Simulation summary

Task: estimate the WC result for Pd3AgCu2Sn2 [Pm, monoclinic].
Answer: enthalpy of formation -0.2 eV/atom

Q: What does PET-MAD-S 1.6 (machine-learned potential) give for Pt2GeSi [Pmma, orthorhombic] (remark: without LO-TO splitting)?
A: The highest-frequency Γ mode without LO–TO splitting is 321 cm^-1.

Task: estimate the DFT (PBE) result for the (111) surface of PtCu3 [Pm-3m] (8.6 Å film).
Answer: theoretical E_g 0.0 eV
As measured, bulk PtCu3 (ordered L1_2, Pm-3m) has a band gap of 0 eV (metallic, no gap).

Q: What does PET-MAD-S 1.6 (machine-learned potential) give for the Sc4InN5 (100) surface [C2/m, monoclinic] (d_slab = 18.4 Å)?
A: The surface energy γ is 3.5 J/m².

Task: estimate the DFT (PBE) result for CuAu-I-type NiMn.
Answer: unit-cell parameter a 2.873 Å, c lattice constant 3.015 Å, crystallographic density D_x 7.583 g/cm3, nearest-neighbor distance averaged over all atoms 2.530 Å and mean separation ⟨d⟩ between nickel and its 8 closest neighbors 2.530 Å
In the lab, NiMn (P4/mmm) shows a = 2.61, c = 3.49 Å (diffraction).

Task: estimate the r2SCAN meta-GGA result for a two-dimensional crystal of 2H-TaS2 [P63/mmc, hexagonal] (2-layer stack).
Answer: D(E) averaged from about 0.2 eV below to about 0.2 eV above E_F 0.726 states/eV per atom

Task: estimate the DFT (PBE) result for Hf2TaC3 [I4/mmm].
Answer: atomic volume 12 Å³/atom

Q: What does HSE06@PBE give for the PtPdSe4 (001) surface [P21/c, monoclinic] (d_slab = 5.9 Å)?
A: The conduction band minimum below the vacuum level is 4.1 eV.

Task: estimate the DFT (PBEsol) result for Nb2CN [R-3m].
Answer: D(E) averaged from about 0.2 eV below to about 0.2 eV above E_F 0.311 states/eV per atom and avg. Fermi velocity v_F 7.239 10⁵ m/s

Q: What does rev-vdW-DF2 give for a sheet of SnZrF6 [P2/c] (1 layer) (remark: doubtful)?
A: The average electron effective mass is 1.83 m0.

Q: What does PET-MAD-S 1.6+D3(BJ) (machine-learned potential) give for P substituting for S in ZrSSe [C2/m] (1 in 12)?
A: The substitution energy E_sub is 2.4 eV.

Task: estimate the DFT-LDA result for neutral F in an interstitial position (F_i) in hexagonal GaN (36-atom supercell).
Answer: theoretical largest spacing between adjacent energy levels near the Fermi level 1.752 eV and theoretical energy gap between occupied and unoccupied states 0.000 eV
In the lab, undoped GaN (P63mc) shows a band gap of 3.34 eV.

Task: estimate the r2SCAN meta-GGA result for the PdTe2 (10-10) surface [P-3m1, trigonal] (d_slab = 14.2 Å).
Answer: D(E) averaged from about 0.2 eV below to about 0.2 eV above E_F 0.331 states/eV per atom

Task: estimate the DFT (PBEsol) result for the TiTaRu2 (110) surface [Fm-3m, cubic] (d_slab = 6.6 Å).
Answer: surface energy γ 2.5 J/m²

Q: What does MACE-MPA-0 (machine-learned potential) give for a neutral missing N atom (VN) (site 1 of 2) in β-Si3N4 (N-rich environment, 28 atoms per supercell)?
A: The energy of formation is 4.8 eV.

Task: estimate the DFT (PBE) result for the beta-FeB (001) surface [Pnma, orthorhombic] (d_slab = 4.0 Å).
Answer: magnetization M 1.0 μB per atom

Task: estimate the DFT-LDA result for a sheet of TiPBr [P3m1] (1 layer) (remark: doubtful: it includes the strain energy of another functional's geometry).
Answer: enthalpy of formation -0.9 eV/atom

Q: What does r2SCAN+rVV10 give for SnGeSeS [Pm, monoclinic]?
A: The Voigt–Reuss–Hill shear modulus is 20.84 GPa, the VRH Young's modulus is 51.06 GPa and the Poisson's ratio ν_H in the Hill approximation is 0.225.

Q: What does DFT (PBE) give for the tetragonal Fe2As (100) surface (d_slab = 7.3 Å)?
A: The work function Φ is 4.5 eV.

Task: estimate the DFT (PBEsol) result for Nb substituting for Ti in TiFeSb [F-43m] (1 in 8).
Answer: D(E) averaged from about 0.4 eV below to about 0.4 eV above E_F 0.909 states/eV per atom, electron spin polarization in an energy window around E_F -58.34 %, cell spin magnetic moment 6.612 μ_B and maximum atom-resolved spin moment 1.079 μ_B

Q: What does DFT (PBEsol) give for CuAl2O2S2 [Imma, orthorhombic]?
A: The D(E) averaged from about 0.4 eV below to about 0.4 eV above E_F is 0.268 states/eV per atom.

Task: estimate the r2SCAN meta-GGA result for the tetragonal rutile VO2 (001) surface (d_slab = 5.6 Å).
Answer: magnetization M 0.3 μB per atom

Task: estimate the r2SCAN meta-GGA result for the W4Mo3 (110) surface [I4/mmm, tetragonal] (d_slab = 8.9 Å).
Answer: theoretical E_g 0.0 eV

Task: estimate the PBE+D3(BJ) result for a Ge atom occupying a Sb lattice site (GeSb) in Al4PAs2Sb [R3m, rhombohedral] (1/4 substitution) (remark: doubtful: it includes the strain energy of another functional's geometry).
Answer: substitution energy E_sub 0.3 eV

Q: What does DFT (PBEsol) give for the (111) surface of L12 Pd3Fe [Pm-3m] (8.8 Å film)?
A: The surface energy γ is 1.8 J/m².

Q: What does PBEsol+U give for Mg2Hg2STe3 [Pmm2]?
A: The atomic volume is 31 Å³/atom.

Task: estimate the SevenNet-0 (machine-learned potential) result for the LiVF4 (110) surface [I41/a, tetragonal] (d_slab = 5.1 Å).
Answer: surface energy γ 0.3 J/m²

Q: What does SevenNet-l3i5 (machine-learned potential) give for orthorhombic NiSi [Pnma, orthorhombic]?
A: The atomic volume is 12 Å³/atom.
In experiments on it, the volume is 12.10 Å³/atom (diffraction).

Task: estimate the r2SCAN meta-GGA result for the Fe2CoNiB2 (110) surface [Fmm2, orthorhombic] (d_slab = 7.1 Å).
Answer: work function Φ 4.4 eV

Task: estimate the DFT (PBEsol) result for a neutral missing Si atom (VSi) in SiO2 [I41/amd, tetragonal] (Si-rich environment, 30 atoms per supercell).
Answer: energy of formation 14.2 eV

Q: What does PBE+D3(BJ) give for a two-dimensional crystal of GaTeCl [Pnnm, orthorhombic] (1-layer)?
A: The IP is 6.5 eV.

Task: estimate the BLYP result for the (110) surface of Fe3Si [Fm-3m] (5.9 Å film).
Answer: D(E) averaged from about 0.2 eV below to about 0.2 eV above E_F 0.901 states/eV per atom, electron spin polarization in an energy window around E_F -40.04 % and maximum atom-resolved spin moment 2.572 μ_B